1. Ca1 Ge2 Ni2 (I4/mmm): PET-OMAD-S (machine-learned potential) bulk modulus 93 GPa
2. Be1 Se2 Zn1 (R3m), (0001) in-plane biaxial strain of +1%: WC energy relative to the unstrained cell 1.532 meV/atom, mean in-plane stress, positive in tension 1.427 GPa
3. γ-CuTi-type ZrAg, under 12 GPa: r2SCAN volume 18 Å³ per atom [measured: ZrAg (P4/nmm) at ambient pressure: volume = 19.85 Å³/atom (diffraction)]
4. zincblende AlP, -4.5% (001) biaxial strain, out-of-plane dimension fixed: PBE energy relative to the unstrained cell 53.91 meV/atom, mean in-plane stress, positive in tension -10.08 GPa